- Sn₃TiO₈ [No. 65]: DFT (PBEsol) (remark: without LO-TO splitting) highest-frequency Γ mode without LO–TO splitting 744 cm-1
- SnGeSi2O8 [Pmmm], +0.8% uniaxial strain along [010]: rSCAN electron band mass 0.32 m_0
- ordered Mg₀.₄Zn₀.₆S [No. 160], +1.5% biaxial strain in the (0001) plane: PET-MAD-S 1.6+D3(BJ) (machine-learned potential) mean atomic volume 20.9 Å3/atom
- Zr₂O₃S [No. 25], on the lattice of Zr2O3Se: DFT (PBE) calculated smallest valence-to-conduction band gap at the same k-point 1.965 eV
- Ag3AsSe3 [R3c], +1% biaxial strain in the (0001) plane: DFT (PBE) calculated VBM–CBM gap 0.59 eV
- TaVSe₄ [No. 65], +1.5% uniaxial strain along [001], other dimensions held: DFT (PBE) mean density of states in a window of roughly ±0.2 eV centred on EF 0.687 states/eV per atom, spin polarization around the Fermi energy 75.83 %, largest atomic spin magnetic moment 1.647 Bohr magnetons, total energy per atom referenced to zero strain 1.275 meV atom⁻¹, axial stress under uniaxial loading (tensile positive) 1.400 GPa
- ordered Ga₀.₇₅Al₀.₂₅N [No. 166]: r²SCAN+D3(BJ) electron band mass 0.27 m_0
- TiMoVN3 [Imm2]: PET-OMat-S (machine-learned potential) (remark: without LO-TO splitting) highest-frequency Γ mode without LO–TO splitting 603 cm-1
- Fe2CoPt [Cmmm]: TPSS mean density of states in a window of roughly ±0.2 eV centred on EF 0.886 states/eV per atom, average Fermi velocity 3.121 10⁵ m/s, spin polarization around the Fermi energy -58.85 %, largest atomic spin magnetic moment 2.677 Bohr magnetons
- NbLiP₃O₁₀H [No. 5]: DFT (PBEsol) (remark: doubtful) mean density of states in a window of roughly ±0.4 eV centred on EF 0.443 states/eV per atom
- ordered Ga₀.₁₂₅Al₀.₈₇₅P [No. 6], +1% uniaxial strain along [010]: optB88-vdW (remark: doubtful) electron band mass 0.32 m_0
- SZO [No. 99]: DFT (PBE) formation energy -3.26 eV per atom [observed: SrZrO3 (Pnma): formation enthalpy = -1778.2 kJ/mol, or -3.686 eV/atom (298 K)]
- FeCrP [No. 62]: DFT (PBE) mean atomic volume 11.3 Å3/atom [observed: volume = 11.55 Å³/atom (diffraction)]
- GeSi3 [Pmn21], -1.5% biaxial strain in the (001) plane: MACE-MPA-0 (machine-learned potential) total energy per atom referenced to zero strain 3.673 meV atom⁻¹, average in-plane stress (tensile positive) -1.875 GPa
- Ti₂LaKO₆ [No. 38]: DFT (PBE) mean atomic volume 12.3 Å3/atom
- Ta₃WN₄ [No. 164], on the lattice of WMo3N4: DFT-LDA avg. NN distance rNN 2.149 Å, ⟨d⟩ from the Ta site to its 6 NNs 2.157 Å
- BaWF6 [Fm-3m]: DFT (PBEsol) mean density of states in a window of roughly ±0.2 eV centred on EF 1.804 states/eV per atom
- Zr2HgN2 [P4mm]: PET-OMAD-S (machine-learned potential) (remark: without LO-TO splitting) highest-frequency Γ mode without LO–TO splitting 560 cm-1
- SrPbGeO4 [P212121], +2.25% biaxial strain in the (010) plane: DFT (PBE) total energy per atom referenced to zero strain 5.721 meV atom⁻¹, average in-plane stress (tensile positive) 2.616 GPa
- wurtzite copper iodide [No. 186]: GFN1-xTB (tight binding) mean atomic volume 29.7 Å3/atom [observed: volume = 28.51 Å³/atom (diffraction)]
- Hg₃Mg₂STe₄ [No. 8]: PET-MAD-S 1.6 (machine-learned potential) mean atomic volume 32.4 Å3/atom
- ordered Hf₀.₂₅Ti₀.₇₅ [No. 44], -2.4% uniaxial strain along [100]: vdW-DF2 mean density of states in a window of roughly ±0.2 eV centred on EF 1.151 states/eV per atom, average Fermi velocity 2.495 10⁵ m/s, total energy per atom referenced to zero strain 3.808 meV atom⁻¹, axial stress under uniaxial loading (tensile positive) -2.896 GPa
- CoAg [No. 187]: DFT (PBE) calculated VBM–CBM gap 0.00 eV
- Bi₃SbSe₃Te₃ [No. 160]: r²SCAN+D4 mean atomic volume 31.6 Å3/atom
- SbFeO₃ [No. 161]: r2SCAN meta-GGA largest atomic spin magnetic moment 4.010 Bohr magnetons
- Sn₂ZrBa₃O₉ [No. 65]: DFT (PBEsol) electron band mass 0.31 m_0
- GaSe [I4/mcm], +1.2% uniaxial strain along [110]: MACE-MPA-0 (machine-learned potential) total energy per atom referenced to zero strain 0.522 meV atom⁻¹, axial stress under uniaxial loading (tensile positive) 0.571 GPa
- ordered In₀.₅Al₀.₅Sb [No. 8], -2% uniaxial strain along [001]: MACE-MPA-0 (machine-learned potential) mean atomic volume 32.6 Å3/atom
- Zn₂CdTe₃ [No. 156]: DFT (PBE) bulk modulus 40 GPa
- SnMoS4 [P-6m2]: PET-MAD-S 1.6+D3(BJ) (machine-learned potential) (remark: doubtful: the cell is unstable against strain in DFT) elastic stiffness c11 202.0 GPa, elastic stiffness c12 51.82 GPa, elastic stiffness c13 8.97 GPa, elastic stiffness c33 56.34 GPa, elastic stiffness c44 -10.63 GPa
- AlLaPbO₄ [No. 107]: r2SCAN meta-GGA calculated VBM–CBM gap 2.76 eV
- Cu₂Co [No. 164], at 4 GPa: DFT (PBEsol) mean atomic volume 10.8 Å3/atom